Computed values

Q: What does RPBE+D3 give for ordered Ca0.5Sr0.5F2(11-20) (space group R-3m) (5.9-Å-thick slab)?
A: The calculated Eg (direct) is 5.124 eV.

Task: estimate the HSE06@PBE result for Ta2O5(010) (space group Cmmm) (13.1-Å-thick slab).
Answer: calculated Eg (direct) 3.882 eV
Measurements on bulk Ta2O5 (Amm2) find a band gap of 4.0 eV (powder, diffuse reflectance).

Task: estimate the DFT-PBEsol result for the (010) surface of InGa3As4 (space group Cm) (4.1 Å film).
Answer: calculated Eg (direct) 1.859 eV
Experiment gives In0.25Ga0.75As (alloy, F-43m) a band gap of 1.18 eV (film, strained on GaAs, optical measurement).

Q: What does rev-vdW-DF2 give for MgScSe2I (space group I-4m2)?
A: The calculated Eg (direct) is 1.647 eV.

Q: What does rVV10 give for a two-dimensional crystal of PbSeO3 (space group P21/m) (3 layers thick)?
A: The calculated Eg (direct) is 2.847 eV.
In the lab, bulk PbSeO3 (P21/m) shows a band gap of 3.17 eV.

Task: estimate the DFT-PBE result for rutile MgF2.
Answer: calculated Eg (direct) 7.120 eV
When it is measured, the band gap is 12.4 eV (reflectance).

Q: What does PBE0@PBE give for a sheet of 4H-SnS2 (space group P63mc) (4 layers)?
A: The calculated Eg (direct) is 3.023 eV.
As measured, bulk SnS2 (CdI2 type, P-3m1) has a smallest direct gap of 2.88 eV (single crystal, forbidden direct transitions, optical absorption).

Q: What does HSEsol give for KO3Br(11-20) (space group R3m) (5.9-Å-thick slab)?
A: The calculated Eg (direct) is 6.093 eV.

Task: estimate the DFT-PBEsol result for ordered In0.25Al0.75As (space group Cm).
Answer: calculated Eg (direct) 1.160 eV

Task: estimate the HSE03 result for CdHgSSe (space group R3m).
Answer: calculated Eg (direct) 0.562 eV

Task: estimate the HSE06@PBE result for a two-dimensional crystal of W3S4Se2 (space group Cm) (1L nanosheet).
Answer: calculated Eg (direct) 2.417 eV

Task: estimate the GLLB-SC result for a sheet of Ga2SeS (space group P3m1) (3 layers).
Answer: calculated Eg (direct) 2.396 eV

Task: estimate the PBE+D3 result for α-quartz GeO2.
Answer: calculated Eg (direct) 3.290 eV
Experiment gives it a band gap of 6.6 eV (hexagonal, quartz type).

Task: estimate the DFT-PBEsol result for In3AlGaAs5(010) (space group Cm) (6.3-Å-thick slab).
Answer: calculated Eg (direct) 0.547 eV

Q: What does DFT-PBE give for ordered InSe0.5S0.5(100) (space group Pmn21) (6.1-Å-thick slab)?
A: The calculated Eg (direct) is 0.736 eV.

Task: estimate the HSE06@PBE result for LiF(110) (7.2-Å-thick slab).
Answer: calculated Eg (direct) 8.006 eV
Measurements on bulk LiF (rock salt, Fm-3m) find a band gap of 13.7 eV (mostly low-temperature values).

Q: What does DFT-PBE give for HfGeO4(100) (space group Cmmm) (6.5-Å-thick slab)?
A: The calculated Eg (direct) is 1.585 eV.

Q: What does HSE06@PBE give for monoclinic Ga2S3 (space group Cc)?
A: The calculated Eg (direct) is 2.773 eV.
In the lab, it shows a band gap of 3.05 eV (monoclinic, single crystal, 300 K, thermoreflectance).

Q: What does HSE06@PBE give for zinc-blende ZnS (space group F-43m)?
A: The calculated Eg (direct) is 3.313 eV.
When it is measured, the band gap is 3.66 eV (zincblende, 300 K, direct).

Task: estimate the PBE0@PBE result for ordered Mg0.5Cd0.5S (space group P3m1).
Answer: calculated Eg (direct) 3.691 eV

Q: What does HSE06+D3(BJ) give for ordered Sn0.5Ge0.5N(010) (space group Ima2) (11.5-Å-thick slab)?
A: The calculated Eg (direct) is 1.687 eV.

Q: What does HSE06@PBE give for Mg2H2O3 (space group P-3m1)?
A: The calculated Eg (direct) is 6.003 eV.

Task: estimate the DFT-r2SCAN result for a two-dimensional crystal of Bi3SbTe6 (space group Cm) (3 layers thick).
Answer: calculated Eg (direct) 0.567 eV

Task: estimate the DFT-PBE result for the (010) surface of InGa2N3 (space group Imm2) (20.0 Å film).
Answer: calculated Eg (direct) 0.717 eV